DFT results

We ran r2SCAN with HSE06 band edges on half-Heusler DyNiBi and found that its p-type pinning energy E<sub>pin</sub>(p) − E<sub>VBM</sub> is -1.07 eV and its n-type pinning energy below the conduction band minimum is -0.70 eV. We ran r2SCAN on β-MoNi<sub>4</sub> and found that its calculated E<sub>gap</sub> is 0.00 eV. Measurements on MoNi4 (I4/m) find a band gap of 0 eV (metallic, no gap). We ran HSE06 on As1 N1 Sr3(121) [Pnma] (terminated by Sr (out of 4 Sr), with 3 Sr (out of 4 Sr) and Sr beneath, from the bulk band edges) and found that its electron affinity is 0.17 eV. When Co(C<sub>4</sub>H<sub>6</sub>N<sub>8</sub>)(N<sub>3</sub>)<sub>2</sub>(010) [P-1] (terminated by 2 N, with CH<sub>2</sub>N (out of CH<sub>2</sub>N<sub>4</sub>) and N beneath, from the bulk band edges) is calculated with r2SCAN+rVV10, the electron affinity is 3.98 eV.